DFT results

Q: What does MACE-MPA-0 (machine-learned potential) give for NbB2 [P6/mmm] (on the lattice of WB2)?
A: The elastic constant C44 is 343.6 GPa, the Poisson's ratio (Hill average) is 0.176, the longitudinal speed of sound in a polycrystal is 9.572 km/s, the transverse speed of sound in a polycrystal is 6.004 km/s and the elastic Debye temperature is 955.1 K.
Experimentally, unstrained NbB2 (P6/mmm) has a Debye temperature of 846 K (polycrystal, calorimetric, low-temperature specific heat).

Task: estimate the PBEsol result for Tl2Ni3Se4 [Fmmm].
Answer: formation energy -0.29 eV/atom

Q: What does HSE06 give for monoclinic aluminum niobate (+1.5% [010] uniaxial strain, lateral dimensions fixed)?
A: The computed smallest direct gap is 5.417 eV, the energy relative to the unstrained cell is 2.846 meV/atom and the uniaxial stress, positive in tension is 5.127 GPa.

Q: What does TASK give for Ga2Al2BAs5 [P1] (ordered, space group P1, 63% unlike pairs)?
A: The hole mass (harmonic mean over directions) is 0.219 m_e.

Task: estimate the HSE06 result for LaBi2O4Cl [P4/mmm] (under biaxial strain of +1% in the (001) plane).
Answer: computed smallest direct gap 2.599 eV, hole mass (harmonic mean over directions) 0.984 m_e and median energy of the optical transitions 7.399 eV
Measurements on unstrained LaBi2O4Cl (P21/c) find a band gap of 2.79 eV (powder, optical absorption edge).

Q: What does PBEsol give for MgLa2TiO6 [R-3]?
A: The volume is 12.0 Å³/atom.
Experiment gives MgLa2TiO6 (P21/c) a volume of 12.10 Å³/atom (diffraction).

Task: estimate the SevenNet-0 (machine-learned potential) result for Cs2AuAs [Cmcm].
Answer: bulk modulus 12 GPa

Q: What does GW (G₀W₀@PBEsol) give for Co8P8Te5Se3 [P1] (under biaxial strain of -2% in the (001) plane)?
A: The computed smallest direct gap is 1.051 eV.

Task: estimate the r²SCAN+rVV10 result for InB4P3N2 [R3m].
Answer: reflectance at 589 nm 30.21 %, refractive index at 589 nm 2.009, extinction coefficient at 589 nm 1.568, refractive index at 193 nm 2.867 and extinction coefficient at 193 nm 1.778

Task: estimate the r²SCAN+D3(BJ) result for C2H7N3S2 [P-1] (P = 3 GPa) (remark: doubtful: the cell may not be fully relaxed).
Answer: mean electron effective mass 1.56 m_e

Q: What does PBEsol give for PtS [P42/m] (-1% biaxial strain in the (100) plane)?
A: The volume is 16.7 Å³/atom.
Experimentally, unstrained PtS (P42/mmc) has a volume of 18.36 Å³/atom (diffraction).

Q: What does HSE06+D3 give for germanium disulfide (GeS2) [P4_2/nmc] (P = 1 GPa)?
A: The lattice constant a is 3.457 Å, the lattice constant c is 11.01 Å, the density is 3.450 g/cm³, the mean distance to the nearest neighbour is 2.223 Å, the shortest distance from S to its first shell of neighbours is 2.223 Å and the longest distance from S to its first shell of neighbours is 2.223 Å.
Experiment gives GeS2 (P42/nmc) at ambient pressure a = 3.469, c = 10.975 Å (powder, Rietveld refinement). Experiment gives GeS2 (orthorhombic, Fdd2) at ambient pressure a density of 2.94 g/cm³ (287 K).

Task: estimate the vdW-DF2 result for Mo4S6TeSe [Pm].
Answer: computed band gap 0.44 eV

Task: estimate the PBEsol+SOC result for ZrCo6Si6 [P6/mmm] (sheared by +3.38% between the [1-100] and [0001] axes).
Answer: computed band gap 0.00 eV

Q: What does MACE-MPA-0 (machine-learned potential) give for TiPt3SiGe [P-6m2]?
A: The lowest optical phonon at the zone centre (negative if imaginary) is -102.2 cm⁻¹.

Q: What does HSE06 give for LaNiSb [P6_3/mmc]?
A: The volume is 23.6 Å³/atom.

Q: What does PET-OMat-S (machine-learned potential) give for Sr4Pd3Sn [Pmm2] (remark: without LO-TO splitting)?
A: The highest zone-center phonon frequency is 161 cm-1.

Task: estimate the PBEsol+U result for Sr2UMgO6 [Fm-3m].
Answer: hole mass (harmonic mean over directions) 3.278 m_e, shear modulus (Hill average) 57.17 GPa, Young's modulus (Hill average) 148.1 GPa, elastic constant C11 202.2 GPa and elastic constant C12 79.20 GPa

Task: estimate the PBEsol result for Cs2H2Te [C2/c] (under biaxial strain of +2% in the (010) plane).
Answer: mean electron effective mass 0.56 m_e

Task: estimate the HSE06 result for Ga2Se2Te [I4_1md] (under biaxial strain of +0.5% in the (100) plane).
Answer: computed band gap 2.64 eV

Task: estimate the PBEsol result for SrMnIrAs2 [F222].
Answer: volume 19.2 Å³/atom

Q: What does r2SCAN give for SrAlB2O6 [R-3]?
A: The density of states within about 0.2 eV of the Fermi level is 0.753 states/eV per atom.

Q: What does HSE06 give for ZrHfSnS6 [P3m1] (on the lattice of ZrHfSnSe6)?
A: The computed band gap is 2.00 eV.

Task: estimate the PBEsol result for MoWIr6Ge8 [R3].
Answer: volume 15.0 Å³/atom

Q: What does PBEsol give for Ru2Co11NiZn2 [I4/mmm] (under biaxial strain of +2% in the (001) plane)?
A: The strain normal to the (001) plane is -2.417 %.

Task: estimate the RPA@r²SCAN result for germane (GeH4) [P2_12_12_1].
Answer: formation energy 0.11 eV/atom

Q: What does SevenNet-0 (machine-learned potential) give for Nb3AlN2 [P6_3/mmc] (under biaxial strain of -3% in the (0001) plane)?
A: The volume is 13.1 Å³/atom.

Q: What does r²SCAN+D3(BJ) give for V2ReS3Se3 [Cm]?
A: The volume is 18.6 Å³/atom.

Q: What does PBEsol give for PbCd4Se5 [I4/mmm]?
A: The volume is 23.6 Å³/atom.

Q: What does LDA give for PdCoNi2B4 [Pm]?
A: The volume is 8.2 Å³/atom.

Task: estimate the HISS result for W2Mo2NbCrC6 [Cm] (under biaxial strain of -1.2% in the (001) plane).
Answer: volume 9.8 Å³/atom

Task: estimate the HSEsol result for Cu3AuSn6 [R-3m] (lattice parameters set to Pd3AuSn6 values).
Answer: density of states within about 0.2 eV of the Fermi level 0.369 states/eV per atom